DFT results

[GGA-PBE] CoCrFeO4 [Imma, orthorhombic] (remark: not the ground state): density = 5.437 g/cm³, mean distance to the nearest neighbour = 1.956 Å, lattice constant a = 5.734 Å, lattice constant b = 5.912 Å, lattice constant c = 8.317 Å, mean distance from Fe to its 6 nearest neighbours = 1.961 Å
[LDA] RuIr5 [C2/m], (100) surface, 4.4 Å film: calculated band gap = 0.0 eV
[PBE+rVV10L] CoTiO3 [R-3]: net magnetic moment = 0.6 μB per atom
[PET-OMat-S (machine-learned potential)] Co2PSbZr2 [R3m, rhombohedral], neutral Co vacancy (next to 1 P, 3 Sb and 4 Zr), pure-element reservoirs, 24-atom supercell: formation energy = 1.2 eV
[SCAN] C3Ge2Si [Cm, monoclinic]: calculated widest gap near the Fermi level = 0.421 eV, calculated gap between filled and empty levels = 0.421 eV
[GGA-PBEsol] β-Si3N4 [P63/m], Ga substituting for Si, 1 in 12: substitution energy = 3.6 eV
[LDA] Hg2MgTe4Zn [I-4, tetragonal]: hole mass (harmonic mean over directions) = 0.115 m_e, highest zone-centre vibration of the computed cell = 263.7 cm⁻¹
[PW91] Ga2NAs [P3m1], (11-20) surface, 7.1 Å film: electron affinity = 4.3 eV
[WC] (111) cubic argentous oxide surface [Pn-3m, cubic], thickness t = 8.1 Å: calculated band gap = 0.6 eV [observed: bulk Ag2O (Pn-3m): band gap 1.4 eV]
[GGA-PBE] SeSn2Te3, sheet: work function = 5.0 eV
[HSE] CuPt-ordered As2GaIn, neutral In-on-Ga antisite defect, calculated in a cell of 28 atoms: calculated widest gap near the Fermi level = 0.707 eV, calculated gap between filled and empty levels = 0.707 eV [observed: undoped Ga0.5In0.5As (alloy, F-43m): band gap 0.81 eV]
[GGA-PBE] (010) orthorhombic indium(II) sulfide surface, thickness t = 21.4 Å: work function = 4.3 eV
[MACE-MPA-0 (machine-learned potential)] Ge2Si3 [C2/m, monoclinic], neutral Ge vacancy (next to 4 Ge), supercell of 30 atoms, under silicon-rich conditions: formation energy = 1.7 eV
[SevenNet-0 (machine-learned potential)] C3Ta2V [I4/mmm, tetragonal], neutral C vacancy (next to 5 Ta and 1 V), pure-element reservoirs, 30-atom supercell: formation energy = 0.4 eV
[PBE+D3(BJ)] (100) HgK2O2 surface [I4/mmm, tetragonal], thickness t = 7.8 Å (remark: doubtful: it includes the strain energy of another functional's geometry): surface energy = 0.6 J/m²
[GGA-PBEsol] N5Nb3Ta2 [P-6m2, hexagonal], Hf-for-Ta substitution, 1 out of 8 (remark: doubtful): density of states within about 0.4 eV of the Fermi level = 0.161 states/eV per atom
[r2SCAN+rVV10] Hf4S10Zr [C2/m, monoclinic], sheet, 2 ML: calculated smallest direct gap = 1.453 eV
[GGA-PBEsol] B20 nickel monosilicide, Al-for-Ni substitution, dopant: Al, 25%: density of states within about 0.4 eV of the Fermi level = 0.393 states/eV per atom
[GGA-PBEsol] Si4GeC3 [P-43m], neutral C-on-Ge antisite, 32-atom cell: density of states within about 0.4 eV of the Fermi level = 0.077 states/eV per atom
[GGA-PBE] cubic aluminium phosphide: highest zone-centre vibration of the computed cell = 426.3 cm⁻¹
[PET-OMat-S (machine-learned potential)] AlAsInP [P3m1, trigonal]: volume = 25 Å³ per atom
[revPBE] AgAu2C6N6Rb3 [P-1, triclinic]: hole mass (harmonic mean over directions) = 2.886 m_e, energy of mixing from RbAuC2N2 and RbAgC2N2 in the R-3 structure = -0.553 meV/atom
[PET-MAD-S 1.6 (machine-learned potential)] AlGa2P2As [Imm2]: volume = 21 Å³ per atom
[LDA] ZrTiO4 (zirconium titanate) [I-4m2, tetragonal]: calculated band gap = 2.2 eV [observed: ZrTiO4 (alloy, Pbcn): band gap 3.65 eV (diffuse reflectance at room temperature)]